DFT results

We ran GGA-PBEsol on the orthorhombic Si₄VW (010) surface in Cmmm (7.8-Å-thick slab) and found that its work function is 4.35 eV.
We ran DFT-LDA on the (001) surface of FeB-type TiSi in Pnma (19.9 Å film) and found that its work function is 4.29 eV.
We ran GGA-PBEsol on the (100) surface of SbVTe4 in Pmn21 (7.2 Å film) and found that its work function is 4.68 eV.
When the monoclinic Ag₃Ni₂ (100) surface in C2/m (3.8-Å-thick slab) is calculated with GGA-PBEsol, the work function is 4.55 eV.
We ran GGA-PBE on the orthorhombic TaTi (010) surface in Cmmm (13.9-Å-thick slab) and found that its work function is 4.52 eV.
When a two-dimensional crystal of orthorhombic arsenic (3L) is calculated with DFT-LDA, the work function is 4.44 eV. In the lab, As (R-3m) shows a work function of 3.75 eV (polycrystal, not well substantiated, photoelectric).
We ran optB88-vdW on the cubic GeRu (110) surface in Pm-3m (12.7-Å-thick slab) and found that its work function is 5.08 eV.
We ran GGA-PBE on the rutile iridium(IV) oxide (100) surface (6.7-Å-thick slab) and found that its work function is 6.22 eV.
When the (11-20) surface of TiNbAlC in P63mc (4.6 Å film) is calculated with r²SCAN, the work function is 3.72 eV.
We ran PBE+D3(BJ) on a sheet of AlVSe2S2 in Pm (1 layer) (remark: doubtful) and found that its work function is 5.63 eV.
When the monoclinic rhodium monosilicide (010) surface in P2₁/c (6.9-Å-thick slab) is calculated with GGA-PBE, the work function is 4.60 eV.
When the orthorhombic tungsten diphosphide (010) surface (22.3-Å-thick slab) is calculated with DFT-LDA, the work function is 5.12 eV.
We ran DFT-LDA on the orthorhombic ordered Cd₀.₅Zn₀.₅O (010) surface in Pmn2₁ (12.2-Å-thick slab) and found that its work function is 5.85 eV.
We ran HSE on Cd substituting for Bi in a sheet of GeBi2Te4 (under +1% of biaxial strain in its plane, 1 in 8) (remark: doubtful: the k-mesh, or the interpolation on it, may be too coarse) and found that its work function is 5.58 eV.
When the tetragonal Ge₂NiRu (110) surface in P4/mmm (8.5-Å-thick slab) is calculated with GGA-PBE, the work function is 4.59 eV.
When the rhombohedral nickel monoaluminide (10-10) surface in R-3m (7.0-Å-thick slab) is calculated with DFT-LDA, the work function is 4.55 eV. Measurements on NiAl (CsCl structure (B2), Pm-3m) find a work function of 4.81 eV ((110) face, photoemission low-energy cutoff).